AlB2-type zirconium diboride (strained +4.5% in shear between [0001] and [1$\bar{1}$00]) was studied in optPBE-vdW, where its density of states within about 0.2 eV of the Fermi level equals 0.109 states/eV per atom, its Drude plasma energy (mean over directions) equals 4.335 eV, its resistivity times mean free path, ρλ (mean over directions) equals 23.31 10⁻¹⁶ Ω m², its energy relative to the unstrained cell equals 15.85 meV/atom and its shear stress equals 10.87 GPa.

Y2HfTiN2O4 in C2 was studied in GGA-PBEsol, where its electron effective mass equals 0.79 m_e.

Hg$_3$TeS$_2$ in C2 was studied in r²SCAN (remark: without LO-TO splitting), where its highest zone-center phonon equals 338 cm-1.

Within BEEF-vdW, TaTiCrRu in P4mm is found to have a formation energy of -0.35 eV/atom.

CoMoF6 in R-3 was studied in GGA-PBEsol (remark: not the ground state), where its formation energy equals -2.09 eV/atom.

Ag$_2$SiSe$_3$ in P2$_1$/c was studied in GGA-PBEsol, where its formation energy equals -0.23 eV/atom.

Within r²SCAN, Sc$_2$ZnAl$_3$ in P6$_3$/mmc is found to have a lattice constant a of 5.345 Å, a lattice constant c of 8.528 Å, a density of 3.718 g/cm³ and a mean distance to the nearest neighbour of 2.779 Å.

Sr$_2$CdBi$_2$ in Cmc2$_1$ (lattice parameters set to Sr$_2$CdSb$_2$ values) was studied in HSE (remark: without LO-TO splitting), where its highest zone-center phonon equals 151 cm-1.

CdSnZn2Te4 in I-4 (+1.5% uniaxial strain along [001]) was studied in r²SCAN, where its lowest optical phonon at the zone centre (negative if imaginary) equals 28.06 cm⁻¹.

Within r²SCAN, lead metastannate in R$\bar{3}$ is found to have a formation energy of -1.62 eV/atom.

Mg3ZnS2Te2 in C2 was studied in r²SCAN, where its hole mass (harmonic mean over directions) equals 0.678 m_e, its highest zone-centre vibration of the computed cell equals 333.5 cm⁻¹ and its energy of mixing from Mg2STe and Zn2STe in the I-42d structure equals 9.094 meV/atom.

Cd$_4$HgS$_4$Te in Imm2 ((001) biaxial strain, ε = -2%) was studied in HSE, where its computed band gap equals 0.91 eV.

La$_2$Ni$_2$O$_3$N in Fmmm was studied in r²SCAN, where its magnetic moment equals 0.17 μB/atom.

LaCo$_2$B$_2$ in I4/mmm was studied in r²SCAN, where its lattice constant a equals 3.580 Å, its lattice constant c equals 10.29 Å, its density equals 7.010 g/cm³, its mean distance to the nearest neighbour equals 2.193 Å, its shortest distance from Co to its first shell of neighbours equals 1.973 Å and its longest distance from Co to its first shell of neighbours equals 1.973 Å. In experiments on it, a = 3.61, c = 10.2 Å (polycrystal, powder X-ray diffraction).

Au$_2$GeSSe$_2$ in Imm2 was studied in GGA-PBEsol (remark: without LO-TO splitting), where its highest zone-center phonon equals 275 cm-1.

SnZn$_4$Se$_5$ in Imm2 ((001) biaxial strain, ε = +0.5%) was studied in PET-OMat-S (machine-learned potential), where its energy relative to the unstrained cell equals 0.195 meV/atom and its mean in-plane stress, positive in tension equals 0.242 GPa.

Within r2SCAN+SOC, Nb$_3$Mo$_3$IrAl in R3 is found to have a volume of 16.2 Å³/atom.

TaZr$_3$C$_2$N$_2$ in Cmmm was studied in GGA-PBEsol (remark: without LO-TO splitting), where its highest zone-center phonon equals 643 cm-1.

Within GGA-PBEsol, V$_6$AgNi in Pm$\bar{3}$ is found to have a computed band gap of 0.00 eV.

Hf$_3$TaN in Pm$\bar{3}$m was studied in HISS+SOC, where its volume equals 17.6 Å³/atom.

CoPt$_2$Pd$_2$ in I4mm was studied in EAM (force field), where its lowest optical phonon at the zone centre (negative if imaginary) equals 68.95 cm⁻¹.

Cd5HgS4Te2 in P3m1 was studied in LAK (remark: doubtful: it includes the strain energy of another functional's geometry), where its formation energy equals -0.63 eV/atom.

Within GGA-PBEsol, KAlGeO$_4$ in I$\bar{4}$ is found to have a volume of 16.1 Å³/atom.

Within CAM-B3LYP, CsRb$_2$PF$_6$ in R3 is found to have a computed smallest direct gap of 9.182 eV, a shear modulus (Hill average) of 2.44 GPa, a Young's modulus (Hill average) of 6.80 GPa, an elastic constant C11 of 18.27 GPa, an elastic constant C12 of 13.93 GPa and an elastic constant C13 of 4.20 GPa.